compound; symmetry; case; method; remark; calculated E_gap [eV]; expt.
cubic GaV4S8 (001); -; slab thickness = 4.8 Å; r2SCAN; -; 0.30; bulk GaV4S8 (cubic lacunar spinel, F-43m): band gap = 0.26 eV (single crystal, 300 K, infrared reflectivity)
InHg3 (100); No. 59; slab thickness = 11.4 Å; PBEsol; -; 0.00; -
ZnSiN2; No. 160; -; HSE06@PBE; -; 2.06; -
WO2Br2; No. 51; free-standing 2D crystal, N = 2 layers; LDA; -; 0.54; -
Cr2Br5Cl; -; sheet; PW91; -; 1.51; -
VNb3N4 (11-20); No. 187; slab thickness = 5.8 Å; r2SCAN; -; 0.00; -
WHfO4 (101); No. 123; slab thickness = 5.7 Å; LDA; -; 0.00; -
TiFeI6; R3; sheet, 1 layer; rVV10; doubtful; 0.00; -
TeSe; No. 3; -; HSE06+D3(BJ); -; 0.69; Se0.5Te0.5 (alloy, P3121): optical gap = 0.75 eV (approximate, nominal composition, optical absorption)
Be3MgO4 (010); No. 8; slab thickness = 7.1 Å; PW91; -; 3.86; -
Cd4BeSe2Te3 (010); No. 8; slab thickness = 4.3 Å; PBEsol+D3; -; 2.34; -
ordered CdTe0.5Se0.5; No. 115; -; WC; -; 0.26; -